Computed values

PBEsol+U predicts that NiNa₂O₂ [No. 164] (remark: doubtful) has a mean atomic volume of 14.5 Å³/atom. Experimentally, NiNa2O2 (Cmc21) has a volume of 11.84 Å³/atom (diffraction).

HSE06 gives AuPd₃ [No. 65] a DOS near E_F (about ±0.2 eV) of 0.985 states/eV per atom.

PET-OMat-S (machine-learned potential) gives CuNi₃Co₂ [No. 123] a Γ-point frequency of the computational cell's topmost phonon branch of 279.5 cm^-1.

GFN1-xTB (tight binding) predicts that ordered Si₀.₅Ge₀.₅ [No. 186] has a mean atomic volume of 23.1 Å³/atom.

rev-vdW-DF2 predicts that MoWS₃Se [No. 156] (+3.6% uniaxial strain along [0001], other dimensions held) has a calculated bandgap energy of 0.85 eV.

r2SCAN gives GaLaMgCa [No. 216] a DOS near E_F (about ±0.2 eV) of 0.490 states/eV per atom, a Fermi velocity averaged over the Fermi surface of 4.070 10⁵ m/s, a polarization-averaged intraband plasma energy of 3.010 eV and a direction-averaged ρλ of 28.44 10⁻¹⁶ Ω m².

LDA predicts that ZnBiP [I212121] has a mean atomic volume of 22.4 Å³/atom.

TM gives Sb₂S₂Te [No. 160] an electron effective mass of 0.40 m₀.

MS0 predicts that Au₃V [No. 129] (remark: doubtful: it relaxed to a cell whose proportions differ from the given one's by over 8%) has a mean atomic volume of 16.0 Å³/atom.

PBEsol gives Ga2BP3 [Cmc21] (-1.5% uniaxial strain along [010]) (remark: without LO-TO splitting) a highest optical phonon frequency at Γ of 713 cm^-1.

HSE06 predicts that Co₂TaB₄ [No. 71] has a mean atomic volume of 8.2 Å³/atom.

PBEsol predicts that SnBi₁₂O₂₀ [No. 197] (-2.4% uniaxial strain along [111]) has a mean atomic volume of 15.9 Å³/atom.

r2SCAN predicts that Mg₆SeTe₅ [No. 146] (+3% biaxial strain in the (10-10) plane, other dimensions held) has a frequency of the lowest Γ-point optical mode (negative values denote imaginary frequencies) of 46.89 cm^-1.

PBEsol gives BeSn2ZnTe4 [C2/m] a frequency of the lowest Γ-point optical mode (negative values denote imaginary frequencies) of -55.18 cm^-1.

LDA predicts that Ga₃NSb₂ [No. 22] has a mean atomic volume of 21.3 Å³/atom.

PBEsol predicts that MnNbRb₂F₆ [No. 225] has a compression modulus of 70 GPa.